Computed values

Formula; Symmetry; System; Method; Remark; Result; expt.
(010)-oriented N4 Si2 Sn1 surface; P2_1/m; t_film = 4.6 Å; r2SCAN; -; calculated band gap 0.25 eV; -
Ga3 In1 Se3 Te1; P3m1; -0.75% biaxial strain in the (0001) plane, indexed on the ordered cell; PBE+D3(BJ); -; "lattice constant a 3.883 Å; lattice constant c 16.40 Å"; -
(101)-oriented CuAl2-type Zr2Rh surface; -; t_film = 8.4 Å; WC; -; calculated band gap 0.00 eV; bulk Zr2Rh (I4/mcm): band gap = 0 eV (a metal, no gap)
Mo1 S1 Se1; P-3m1; 2D sheet, 3-layer; PBE0@PBE; doubtful; electron affinity 4.01 eV; -
Ba1 O8 P2 Sr2; R-3m; Pb substitutional on Sr (PbSr), 1/4 substitution; PBE; -; "lattice constant a 5.536 Å; lattice constant c 20.57 Å; mean distance from the doped site to its 10 nearest neighbours 2.794 Å; change in volume per atom 0.947 %"; -
TaNb4N5; Amm2; -; PBEsol; -; "lattice constant a 2.860 Å; lattice constant b 2.932 Å; lattice constant c 25.39 Å"; -
pyrochroite H2MnO2; P-3m1; 2D sheet, thickness 1 layer; HSE06; not the ground state; electron affinity 1.42 eV; -
Ir3Pt intermetallic; Pmmn; -; PBEsol; -; density of states within about 0.2 eV of the Fermi level 1.051 states/eV per atom; -
TaCu intermetallic; R-3m; (11-20) face, t_film = 9.7 Å; PBEsol; -; surface energy 2.16 J/m2; -
Al6 As2 P1 Sb3; P31m; neutral vacancy on the As sublattice (VAs), 36-atom host supercell; HSE06; doubtful; net spin moment of the cell 1 μB; -
Na2CO3; C2/m; B substituting for C, 1 in 8; PBE0@PBE; -; "calculated widest gap near the Fermi level 4.391 eV; calculated gap between filled and empty levels 1.797 eV; net spin moment of the cell 0.972 μB; largest spin moment on one atom 0.174 μB"; -
magnesium zinc oxide Mg5ZnO6; C2/m; neutral vacancy on the Mg sublattice (VMg) (site 3 of 3), 24-atom host supercell; PBEsol; -; "net spin moment of the cell 1.999 μB; largest spin moment on one atom 0.172 μB"; -
(11-20)-oriented ordered Cd0.5Zn0.5O surface; P3m1; t_film = 3.4 Å; HSE06@PBE; -; ionization energy 7.19 eV; -
niobium molybdenum nitride NbMoN2; P-6m2; (11-20) face, t_film = 7.3 Å; PW91; doubtful: it includes the strain energy of another functional's geometry; surface energy 1.79 J/m2; -
Pt2B; P63/mmc; Ir substituting for Pt, 25% Ir; PBE; -; "lattice constant a 2.876 Å; lattice constant c 10.64 Å; mean distance from the doped site to its 3 nearest neighbours 2.178 Å; change in volume per atom -2.216 %"; -
GaAl2As3; Imm2; (010) surface, 6.0 Å film; PBE+D4; -; calculated smallest direct gap 0.786 eV; -
rutile SnO2; P42/mnm; (001) surface, 6.4 Å film; revPBE+D3(BJ); -; surface energy 1.98 J/m2; -
zirconium chloride ZrCl3; P6_3/mcm; neutral vacancy on the Cl sublattice (VCl), supercell of 24 atoms, under chlorine-rich conditions; PET-OMat-S (machine-learned potential); doubtful: it includes the strain energy of another functional's geometry; formation energy 3.82 eV; -
(001)-oriented ordered Sn0.75Ge0.25 surface; C2/c; t_film = 4.0 Å; WC; doubtful; density of states within about 0.2 eV of the Fermi level 0.115 states/eV per atom; -
Nb1 O8 Ta1 Ti1 V1; Pm; -; PBEsol; doubtful: the cell and its end members may not have kept one structure; energy of mixing from TiNb2TaO8 and TiV2TaO8 in the Pm structure -15.63 meV/atom; -
As2 Ga3 Sb1; Imm2; -; PET-OMAD-S (machine-learned potential); -; volume 24.5 Å³/atom; -
NbMo intermetallic; Cmmm; (010) face, t_film = 9.2 Å; PBE; -; surface energy 2.45 J/m2; -
alpha-GeS; -; -; rev-vdW-DF2; -; "lattice constant a 10.57 Å; lattice constant b 3.685 Å; lattice constant c 4.278 Å"; a = 10.47, b = 3.641, c = 4.297 Å (diffraction, on the paper's own axes)
(110)-oriented alpha-Ta surface; -; t_film = 4.6 Å; r2SCAN; doubtful: it includes the strain energy of another functional's geometry; surface energy 2.57 J/m2; Ta (Im-3m): mean surface energy = 2.5 J/m² (solid-vapor, at the melting point)